{"compound": "Cd3 Mg3 S1 Se1 Te4", "space_group": "Cm", "system": "(1,1) superlattice", "method": "HLE16", "hole effective mass (harmonic mean over directions) [m0]": 0.551}
{"compound": "As1 H1 Sr1", "space_group": "R3m", "method": "DFT-PBEsol", "hole effective mass (harmonic mean over directions) [m0]": 0.229, "polycrystalline shear modulus in the Voigt-Reuss-Hill approximation [GPa]": 22.02, "E_VRH [GPa]": 55.14, "elastic stiffness c11 [GPa]": 68.65, "elastic stiffness c12 [GPa]": 24.36, "elastic stiffness c13 [GPa]": 23.08}
{"compound": "zincblende GeC", "space_group": "F4̄3m", "method": "WC+SOC", "hole effective mass (harmonic mean over directions) [m0]": 0.338}
{"compound": "Th2SnPbS6", "space_group": "Pm", "system": "1 + 1 superlattice", "method": "DFT-PBEsol", "hole effective mass (harmonic mean over directions) [m0]": 0.732}
{"compound": "Cu1 In1 Te2", "space_group": "Pmn2₁", "method": "hybrid DFT (HSE06)", "hole effective mass (harmonic mean over directions) [m0]": 0.401, "experiment": "Cu1 In1 Te2 (I-42d): hole mass 0.78 m_e (single crystal, density-of-states mass from hole concentration against temperature)"}
{"compound": "Ag1 C2 Rb1", "space_group": "P4₂/mmc", "method": "DFT-PBEsol", "remark": "doubtful", "hole effective mass (harmonic mean over directions) [m0]": 1.084}
{"compound": "Ga1 Nb2 O8 Sc1", "space_group": "P2", "system": "(1,1) superlattice", "method": "DFT (r2SCAN)", "remark": "doubtful", "hole effective mass (harmonic mean over directions) [m0]": 2.183}
{"compound": "Ca1 Ge2 O6 Sr1", "space_group": "P4/mmm", "system": "(1,1) superlattice", "method": "DFT-PBEsol", "remark": "doubtful", "hole effective mass (harmonic mean over directions) [m0]": 0.909}